Computed values

1. NbCo2Ru (P4/mmm): WC cell volume per atom 12.6 Å^3/atom
2. GaAl3O6 (R-3), +3% uniaxial strain along [0001]: PBEsol cell volume per atom 9.6 Å^3/atom
3. CoNi3Si8 (R-3m): PBE cell volume per atom 13.2 Å^3/atom
4. CaCu5-type LaCo5 (P6/mmm): SevenNet-l3i5 (machine-learned potential) cell volume per atom 14.5 Å^3/atom; vs measured: volume = 14.96 Å³/atom (diffraction)
5. ordered Hf0.25Zr0.25Ti0.5O2 (I-4m2): PBE cell volume per atom 12.4 Å^3/atom
6. Ga2S2Te (I41md), at 1 GPa: revPBE cell volume per atom 27.1 Å^3/atom
7. PbSn3S4 (R-3m), at a pressure of 3 GPa: PBE cell volume per atom 24.2 Å^3/atom
8. ZrVS4 (P-6m2), biaxial ε∥ = -1%, (0001) plane: PBE+D3(BJ) cell volume per atom 18.7 Å^3/atom
9. ordered Si2.5Ge0.5N4 (Pm), [100] axis strained uniaxially by -1.5%: PBEsol cell volume per atom 10.8 Å^3/atom
10. AlB3N4 (Imm2), at a pressure of 6 GPa: PBE+D3(BJ) cell volume per atom 9.1 Å^3/atom
11. Pd (Fm-3m): r²SCAN cell volume per atom 14.9 Å^3/atom; vs measured: volume = 14.75 Å³/atom (diffraction)
12. VNb2TaO8 (P2/m): PBE cell volume per atom 11.7 Å^3/atom